DFT results

crystal & symmetry & system & functional & remark & result & expt. \\
\hline
Fe$_{10}$MnCo & P$\bar{1}$, #2 & - & PET-OMat-S (machine-learned potential) & without LO-TO splitting & ω$_{max}$(Γ) 312 cm-1 & - \\
YTaO$_{4}$ & Cmc2$_{1}$, #36 & -1.5% uniaxial strain along [001] & r2SCAN & - & distance from Ta to its farthest first-shell neighbor 2.113 Å; average strain perpendicular to the loading direction 0.381 % & - \\
BaHfAsPO8 & Cm & +1.6% biaxial strain in the (100) plane & PBEsol & - & computed minimum direct energy gap 4.314 eV & - \\
CaCu$_{2}$Al & R$\bar{3}$m, #166 & on the lattice of BaCu2Al & PBEsol & - & compression modulus 30 GPa & - \\
Li$_{3}$SbS$_{3}$ & R$\bar{3}$, #148 & - & PBEsol & - & hole conductivity effective mass (directional harmonic mean) 1.006 m0 & - \\
V$_{2}$Cu & Fmmm, #69 & +2.4% biaxial strain in the (001) plane & WC & - & computed electronic band gap 0.0 eV & - \\
ScIrCoSn & F$\bar{4}$3m, #216 & - & WC & - & electronic density of states near the Fermi level (within about 0.2 eV) 0.334 states/eV per atom; average v$_{F}$ 4.872 10⁵ m/s; spin polarisation in the vicinity of the Fermi level 80.62 %; maximum atom-resolved spin moment 1.054 μB & - \\
TlVF$_{8}$ & Amm2, #38 & - & PET-MAD-S 1.6 (machine-learned potential) & - & E$_{f}$ -2.5 eV per atom & - \\
ordered Hf$_{0.5}$Zr$_{0.5}$NbGa & I4mm, #107 & - & MS2 & - & computed electronic band gap 0.0 eV & - \\
ordered Au$_{4}$AgIn$_{0.5}$Ga$_{0.5}$ & C2/m, #12 & Immm order & PET-MAD-S 1.6 (machine-learned potential) & - & energy relative to the ordered C2/m structure 0.396 meV/atom & - \\
Y$_{4}$SiPTeSe & Imma, #74 & C2/m order with 50% unlike pairs & SevenNet-0 (machine-learned potential) & - & E$_{f}$ -1.5 eV per atom & - \\
PbSrBiSbO$_{6}$ & F$\bar{4}$3m, #216 & - & vdW-DF-cx & - & lowest ω$_{opt}$(Γ) (< 0 if imaginary) -211.8 cm-1 & - \\
Ba$_{6}$Bi$_{3}$N$_{2}$ & I4/mmm, #139 & -2% uniaxial strain along [110] & PET-MAD-S 1.6 (machine-learned potential) & - & volume per atom 37 A^3/atom & - \\
Au$_{4}$Ag$_{4}$Cd & I4/mmm, #139 & - & r2SCAN+SOC & doubtful: it includes the strain energy of another functional's geometry & E$_{f}$ -0.1 eV per atom & - \\
ordered NaZnGe$_{0.5}$Sn$_{0.5}$ & P$\bar{6}$m2, #187 & - & r2SCAN & - & computed electronic band gap 0.0 eV & - \\
Ba$_{3}$FeSn$_{2}$O$_{9}$ & P$\bar{3}$m1, #164 & at 10 GPa & LDA (VWN) & - & magnetic moment 0.3 μ_B/atom & - \\
Lu4CuIn3 & P4/mmm & +1.6% biaxial strain in the (001) plane & PBEsol & doubtful & electronic density of states near the Fermi level (within about 0.2 eV) 0.677 states/eV per atom; strain energy per atom 2.831 meV/atom & - \\
XeBr$_{2}$ & I4/mmm, #139 & - & HSE06+D3 & - & density ρ 2.980 g/cc; nearest-neighbor distance averaged over all atoms 2.721 Å; unit-cell parameter a 5.854 Å; c lattice constant 9.467 Å; mean distance between the Br site and its first-shell neighbors 2.286 Å & - \\
CaPb2S3 & P-3m1 & - & OFR2 & - & hole conductivity effective mass (directional harmonic mean) 0.262 m0 & - \\
ordered Ga$_{2}$S$_{2}$Se$_{0.5}$Te$_{0.5}$ & C2/m, #12 & at 12 GPa & PBEsol & - & distance from Se to its farthest first-shell neighbor 2.901 Å; ΔV/V$_{0}$ -12.22 % & - \\
KLiCrO$_{4}$ & I$\bar{4}$, #82 & +1% biaxial strain in the (001) plane & r2SCAN & - & volume per atom 18 A^3/atom & unstrained KLiCrO4 (Pna21): volume = 15.01 Å³/atom (diffraction) \\
In$_{3}$B$_{2}$NAs$_{4}$ & Imm2, #44 & - & r2SCAN & - & E$_{f}$ 0.2 eV per atom & - \\
ThCr2Si2-type NpCo$_{2}$Si$_{2}$ & - & - & PBEsol & not the ground state & compression modulus 167 GPa & - \\
Ni$_{2}$Se$_{3}$ & R$\bar{3}$, #148 & -0.5% biaxial strain in the (0001) plane & PBEsol & - & electronic density of states near the Fermi level (within about 0.2 eV) 0.564 states/eV per atom; strain energy per atom 0.536 meV/atom; average in-plane normal stress (+ tensile, − compressive) -0.886 GPa & - \\